{"formula": "O₈Si₃Sr₂", "sg": "P2₁/c, no. 14", "xc": "DFT-HSE06", "theoretical band gap [eV]": 6.12}
{"formula": "Ba₂C₃FLaO₉", "sg": "P2₁/m, no. 11", "xc": "DD-RSH-CAM with spin-orbit coupling", "theoretical band gap [eV]": 9.15}
{"formula": "AgCdGaHgS₄", "sg": "Pc, no. 7", "xc": "DD-r2SCANH with spin-orbit coupling", "theoretical band gap [eV]": 2.00}
{"formula": "intermetallic Ir₆BeGa₄Al", "sg": "C2/m, no. 12", "xc": "DFT-r2SCAN", "theoretical band gap [eV]": 0.00}
{"formula": "indium gallium nitride (In₃GaN₄)", "sg": "I4̄2m, no. 121", "xc": "DFT-HSE06", "theoretical band gap [eV]": 0.93}
{"formula": "AsF₁₀KNaSb", "sg": "P1, no. 1", "xc": "DFT-HSE06", "theoretical band gap [eV]": 4.96}
{"formula": "copper aluminum oxide (CuAl₃O₆)", "sg": "Cm, no. 8", "xc": "DFT-HSE06", "theoretical band gap [eV]": 2.49}
{"formula": "sodium copper gallium telluride (NaCu₁₅Ga₁₆Te₃₂)", "sg": "P4̄, no. 81", "xc": "HSEsol", "theoretical band gap [eV]": 1.41}
{"formula": "Ga₂MgN₄Si", "sg": "Pmn2₁, no. 31", "xc": "DFT-HSE06", "theoretical band gap [eV]": 4.50}
{"formula": "intermetallic Rh₅CuIn₄Ga₂", "sg": "Pmmn, no. 59", "xc": "r2SCAN+rVV10", "theoretical band gap [eV]": 0.00}
{"formula": "Hg₂Se₄Si", "sg": "I4̄, no. 82", "xc": "DFT-HSE06", "theoretical band gap [eV]": 1.60}
{"formula": "Zr2O2SeS", "sg": "P4/nmm", "xc": "DFT-HSE06", "theoretical band gap [eV]": 1.67}
{"formula": "Y7Sc4VN12", "sg": "Cm", "xc": "r2SCANh", "theoretical band gap [eV]": 0.74}
{"formula": "tungsten disulphide (WS₂)", "sg": "P6̄m2, no. 187", "xc": "HSE06+D3", "theoretical band gap [eV]": 1.77, "measured": "WS2 (P-6m2): optical gap = 2.0 eV (film, 1 layer, photoluminescence)"}
{"formula": "Al₃AsS₃", "sg": "Pmn2₁, no. 31", "case": "start: r²SCAN", "xc": "GW (G0W0@r2SCAN)", "theoretical band gap [eV]": 3.02}
{"formula": "intermetallic VGa₂Al", "sg": "I4̄m2, no. 119", "xc": "DFT-HSE06", "theoretical band gap [eV]": 0.00}
{"formula": "Li6Ca3MgP2N8", "sg": "P1", "xc": "DD-RSH-CAM", "theoretical band gap [eV]": 4.85}
{"formula": "WO3", "sg": "P21/c", "xc": "r2SCAN+U+rVV10", "theoretical band gap [eV]": 2.45, "measured": "WO3 (monoclinic, P21/c): band gap = 2.8 eV"}
{"formula": "NiSnF8", "sg": "P-1", "xc": "DFT-HSE06", "theoretical band gap [eV]": 3.40}
{"formula": "lanthanum gallium arsenide (LaGaAs₂)", "sg": "Pnma, no. 62", "xc": "DFT-HSE06", "theoretical band gap [eV]": 0.53}
{"formula": "Ca₈Ge₁₅MoO₄₀", "sg": "Pm, no. 6", "xc": "r2SCANh", "theoretical band gap [eV]": 2.15}
{"formula": "barium hafnium oxide (BaHf₁₅O₃₁)", "sg": "P1, no. 1", "xc": "DFT-r2SCAN", "theoretical band gap [eV]": 3.91}
{"formula": "anti-bixbyite magnesium nitride", "xc": "r2SCANh", "theoretical band gap [eV]": 2.88, "measured": "band gap = 2.8 eV"}
{"formula": "C₃₅Si₃₇", "sg": "P3m1, no. 156", "xc": "DD-r2SCANH", "theoretical band gap [eV]": 2.84}